Calculated properties

crystal, space group, case, functional, remark, result, experiment
La2InGa, P4/mmm, -, rev-vdW-DF2, -, D(E) averaged from about 0.2 eV below to about 0.2 eV above EF 0.653 states/eV per atom; avg. Fermi velocity vF 3.120 10⁵ m/s, -
TiLi, P4/nmm, -, r2SCAN+D3(BJ)-ATM, doubtful, D(E) averaged from about 0.2 eV below to about 0.2 eV above EF 0.763 states/eV per atom; avg. Fermi velocity vF 2.534 10⁵ m/s, -
MoB, I41/amd, -, r2SCAN+rVV10+SOC, -, D(E) averaged from about 0.2 eV below to about 0.2 eV above EF 0.319 states/eV per atom, -
Hf₂Ru intermetallic, I4/mmm, cell parameters taken from Ti₂Ru, DFT (PBEsol), -, D(E) averaged from about 0.2 eV below to about 0.2 eV above EF 0.711 states/eV per atom; avg. Fermi velocity vF 4.735 10⁵ m/s; ħω_p (directional average) 6.200 eV; in-plane Drude plasma frequency 6.902 eV; c-axis Drude plasma frequency 4.477 eV; direction-averaged ρλ 7.505 10⁻¹⁶ Ω m², -
Ba2Zn4AlGaGe2, Amm2, on the lattice of Ba2Zn4AlGaSn2, r2SCAN meta-GGA, -, D(E) averaged from about 0.2 eV below to about 0.2 eV above EF 0.357 states/eV per atom, -
Pt₂Cd intermetallic, P3̄m1, cell parameters taken from Pt₂Ag, HSE06 hybrid DFT, -, D(E) averaged from about 0.2 eV below to about 0.2 eV above EF 0.404 states/eV per atom; avg. Fermi velocity vF 8.760 10⁵ m/s, -
Hf₂WAl₃ intermetallic, R3̄m, -, DFT-LDA, -, D(E) averaged from about 0.2 eV below to about 0.2 eV above EF 0.673 states/eV per atom, -
tetragonal monostrontium ruthenate, I4/mcm, under biaxial strain of -1% in the (110) plane, HSE06 hybrid DFT, -, "D(E) averaged from about 0.2 eV below to about 0.2 eV above EF 0.137 states/eV per atom; spin polarization near the Fermi level -100 %; largest local magnetic moment (spin contribution) 1.253 μB; total energy per atom referenced to zero strain 1.797 meV/atom; average in-plane normal stress (+ tensile, − compressive) -4.730 GPa", "unstrained SrRuO3 (Pnma): ordered moment 1.4 μB (for Ru, neutron powder diffraction)"
NiLi₇ intermetallic, Fm3̄m, -, MS-B86bl, -, D(E) averaged from about 0.2 eV below to about 0.2 eV above EF 0.443 states/eV per atom, -
YFe2Ga2C, P4/mmm, -, rSCAN, -, D(E) averaged from about 0.2 eV below to about 0.2 eV above EF 0.509 states/eV per atom, -
BaNiGa intermetallic, P6₃/mmc, -, r2SCAN meta-GGA, -, D(E) averaged from about 0.2 eV below to about 0.2 eV above EF 0.976 states/eV per atom; ħω_p (directional average) 4.174 eV; in-plane Drude plasma frequency 4.764 eV; c-axis Drude plasma frequency 2.622 eV; direction-averaged ρλ 11.99 10⁻¹⁶ Ω m²; resistivity–mean free path product in the basal plane 10.05 10⁻¹⁶ Ω m², -
FeNi₅ intermetallic, P4/mmm, -, r2SCAN meta-GGA, -, D(E) averaged from about 0.2 eV below to about 0.2 eV above EF 0.952 states/eV per atom; spin polarization near the Fermi level -72.53 %; largest local magnetic moment (spin contribution) 2.980 μB, -
VWSi₂C₄, P3m1, cell parameters taken from HfWSi₂C₄, MS-PBEl, -, D(E) averaged from about 0.2 eV below to about 0.2 eV above EF 0.364 states/eV per atom, -
Lu₂AsBi, R3̄m, -, WC, -, D(E) averaged from about 0.2 eV below to about 0.2 eV above EF 0.179 states/eV per atom; avg. Fermi velocity vF 6.935 10⁵ m/s, -
InGaSb2, Pmm2, -, DFT (PBEsol), -, D(E) averaged from about 0.2 eV below to about 0.2 eV above EF 0.386 states/eV per atom, -
MnP-type NiSi, Pnma, +0.75% uniaxial strain along [010], rev-vdW-DF2, -, D(E) averaged from about 0.2 eV below to about 0.2 eV above EF 0.274 states/eV per atom; total energy per atom referenced to zero strain 0.199 meV/atom; applied uniaxial stress (σ > 0 for tension) 0.985 GPa, -
Mo₄W₅ intermetallic, P3̄m1, "+4.5% shear, axes [11̄00] and [0001]", DFT (PBEsol), -, D(E) averaged from about 0.2 eV below to about 0.2 eV above EF 0.526 states/eV per atom; shear stress τ 7.140 GPa, -
Sr₂IrNi₂ intermetallic, Immm, -, LAK, -, D(E) averaged from about 0.2 eV below to about 0.2 eV above EF 0.609 states/eV per atom, -
HfPd2In, Fm-3m, -, optB88-vdW, -, D(E) averaged from about 0.2 eV below to about 0.2 eV above EF 0.614 states/eV per atom; avg. Fermi velocity vF 4.605 10⁵ m/s, -
Sb₃AlNAs₃, Cm, cell parameters taken from In₃AlNAs₃, r2SCAN meta-GGA, -, D(E) averaged from about 0.2 eV below to about 0.2 eV above EF 0.363 states/eV per atom, -
PdNi₂AgSn₂ intermetallic, Cmmm, "+2.4% (100) biaxial strain, out-of-plane dimension fixed", HSE12s, -, "D(E) averaged from about 0.2 eV below to about 0.2 eV above EF 0.371 states/eV per atom; total energy per atom referenced to zero strain 14.99 meV/atom; average in-plane normal stress (+ tensile, − compressive) 5.121 GPa", -
La2CuGeAl6, P4mm, -, r2SCAN meta-GGA, -, D(E) averaged from about 0.2 eV below to about 0.2 eV above EF 0.423 states/eV per atom, -
HfNi₃ intermetallic, Pm3̄m, cell parameters taken from HfIr₃, revTPSS, "doubtful: the average over energy may be far from the value at the Fermi level itself, and can even change the other way", D(E) averaged from about 0.2 eV below to about 0.2 eV above EF 0.588 states/eV per atom, -
Mn₃FeAl₄ intermetallic, P4/mmm, -, DFT (PBEsol), -, D(E) averaged from about 0.2 eV below to about 0.2 eV above EF 0.739 states/eV per atom; spin polarization near the Fermi level -50.65 %; C11 274.9 GPa; C12 99.85 GPa; C13 136.6 GPa; C44 138.4 GPa, -